Computed values

Cu, (001) thin film, about 7 Å thick, with Ru for the outermost Cu by DFT (PBE) => density of electronic states g(E) within roughly 0.2 eV on either side of the Fermi level 1.118 states/eV per atom
anatase-type ZrO2(001) surface, 8.1 Å film by rigid-ion Morse (force field) => surface formation energy 1.69 J/m2 [measured: ZrO2 (amorphous): mean surface energy = 0.7 J/m² (surface enthalpy, derived from calorimetric data)]
KO4Br(001) surface (I41/a), 6.5 Å film by RPBE (remark: doubtful: it includes the strain energy of another functional's geometry) => surface formation energy 0.07 J/m2
PdPtTe2 (P-3m1) by DFT (PBEsol) => lowest zone-center optical phonon frequency (negative if imaginary) 56.86 cm^-1
RuNi2Si6(100) surface (I4/mmm), 5.8 Å film by DFT (PBE) => average nearest-neighbor distance 2.328 Å, slab thickness between the outermost nuclei 4.037 Å, shortest interatomic distance 2.287 Å
WReS4 (Cm), 2D sheet, 1 layer by SevenNet-l3i5 (machine-learned potential) (remark: doubtful: it includes the strain energy of another functional's geometry) => ΔH_f -0.64 eV atom⁻¹
TiHfCN (R3m), V_Hf^0, 64-atom cell by AM05 (remark: doubtful) => density of electronic states g(E) within roughly 0.4 eV on either side of the Fermi level 0.211 states/eV per atom
ZrGeO4 (Cmmm) by rigid-ion Morse (force field) => atomic volume 11.1 Å³/atom [measured: ZrGeO4 (I41/a): volume = 10.41 Å³/atom (diffraction)]
IrNiGeSi(110) surface (Pmm2), 6.8 Å film by DFT-LDA => density of electronic states g(E) within roughly 0.2 eV on either side of the Fermi level 0.437 states/eV per atom
Ni2TlS2(101) surface (I4/mmm), 10.7 Å film by DFT-LDA => density of electronic states g(E) within roughly 0.2 eV on either side of the Fermi level 0.859 states/eV per atom
ordered Cs0.5K0.5B3H3 (F-43m) by DFT (PBEsol) => ε_s 6.4
TiGeSi(001) surface (P2/c), 4.3 Å film by r2SCAN meta-GGA (remark: doubtful: it includes the strain energy of another functional's geometry) => surface formation energy 1.63 J/m2
Nb2CO (P-6m2), (11-20) surface, 7.5 Å film by DFT-LDA => work function φ 3.93 eV
Ti3SiO8 (Immm) by PBE0 (remark: doubtful: it includes the strain energy of another functional's geometry) => enthalpy of mixing ΔH_mix from the P42/mnm end members TiO2 and SiO2 48.54 meV per atom
zinc-blende Si0.5Ge0.5, Li_i^0, 54-atom cell by GFN1-xTB (tight binding) => theoretical width of the largest electronic gap close to E_F 0.316 eV, theoretical E_LUMO − E_HOMO 0.000 eV [measured: Si0.5Ge0.5 (alloy, amorphous): optical gap = 1.43 eV (film, hydrogenated a-Si,Ge:H, about 50 at.% Ge, magnetron sputtered, Tauc plot)]
LaNi2B2C (I4/mmm), neutral B vacancy, 30-atom cell, from the pure elements by DFT (PBE) (remark: doubtful: it includes the strain energy of another functional's geometry) => defect formation energy 2.85 eV
La2CdSi(010) surface (Amm2), 4.5 Å film by DFT (PBE) => work function φ 2.83 eV
W2ReMoO8, 2D sheet by rev-vdW-DF2 (remark: doubtful: it includes the strain energy of another functional's geometry) => mixing energy relative to isostructural WMoO4 and WReO4 sheets -1.138 meV per atom
GaN (R-3m) by HSE06@PBE => theoretical min. direct gap 1.909 eV [measured: GaN (P63mc): band gap = 3.36 eV (300 K, direct)]
ordered Mg0.375Cd0.625Se0.25Te0.75 (R3m), Mg_Cd^0 (site 2 of 5), 48-atom cell by HSE06@PBE => theoretical width of the largest electronic gap close to E_F 1.487 eV, theoretical E_LUMO − E_HOMO 1.487 eV
ordered InP0.5Sb0.5 (P-4m2) by PET-MAD-S 1.6 (machine-learned potential) => ΔH_f -0.25 eV atom⁻¹
WGeSi (Fmm2) by DFT (PBE) => density of electronic states g(E) within roughly 0.2 eV on either side of the Fermi level 0.173 states/eV per atom
BaTe, (110) thin film, about 10 Å thick, with Pb for the outermost Ba by WC => ionization potential (IP) 5.34 eV
ordered Sn0.5Si0.5Ge2N4 (C2/m) by PET-OMAD-S (machine-learned potential) => atomic volume 10.2 Å³/atom